Computed values

Formula  Space group  Case  experimental value  Theory  Remark  Result
B2 Mg1 O6 Sr2  C2/m  -  volume 11.35 Å³/atom (113 K, diffraction)  r2SCAN  -  average volume per atom 11.3 Å³ per atom
rock-salt TaC(100) surface  -  -  TaC (Fm-3m): work function 3.7 eV (in vacuum, approximate)  PBE  -  electron work function 3.66 eV
Bi2 Ca2 O1 Ra2  I4/mmm  -  -  HSE06  -  theoretical direct band gap 0.93 eV
smithsonite (ZnCO₃)  R3̄c  -  density 4.43 g/cm³ (smithsonite, calcite type, specific gravity)  r2SCAN  -  mass per unit volume 4.46 g/cc; energy relative to the most stable decomposition products -101 meV per atom; cohesive energy E_c 5.10 eV/atom
HfN gate on 2.2 nm HfO₂ with a 0.7 nm SiO₂ interfacial layer and an oxygen plane incorporating 2 C and 1 N  -  -  -  Ours   (r2SCAN)  -  V_th -0.0138 V; log10(J_G) -4.23 A/cm²; WF_eff 4.20 eV
ordered TlI₀.₅Cl₀.₅  P4/mmm  -  -  HSE06  -  theoretical band-gap energy 2.33 eV
Ge1 Mg1 Rh2  Fm3̄m  -  -  PBEsol  -  magnetization M 0.00 μB/atom
F8 Sn1 Th1  Pmm2  start: r²SCAN  -  G₀W₀@r2SCAN  -  G0W0-corrected r2SCAN minimum direct band gap 7.58 eV; offset of the smallest direct gap above the band gap in G0W0 starting from r2SCAN 0.08 eV
WSe₂-based alloy (WS₂ fraction: 30%, dopant: Nb, doping level: 10^20.7/cm³, growth temp.: 950 °C, anion share: 0.9)  -  -  -  Ours   (r2SCAN)  an upper limit  log10(compensating charge concentration [cm^-3]) 12
Ni2 P2 Tm1  Pnma  -  -  r2SCAN  -  average volume per atom 14.8 Å³ per atom
Al2 S3  Cc  -  Al2 S3 (α, P61): band gap 4.1 eV (300 K)  HSE06+D3  -  theoretical band-gap energy 3.88 eV
Al1 Si1 Y1(130) surface  Cmcm  -  -  r2SCAN  -  electron work function 3.86 eV